Computed values

BaPtAs2 in P2/m by MS2 → atomic volume 25.1 Å³/atom
HfPd2Cu in P4/mmm by DFT-PBEsol → atomic volume 15.1 Å³/atom
CsCl-type RhIn in Pm-3m by DFT (LDA) → atomic volume 15.7 Å³/atom; vs experimental value: volume 16.32 Å³/atom (diffraction)
Sc2HfIn3 in P4/mmm by DFT-HSE06 → atomic volume 21.9 Å³/atom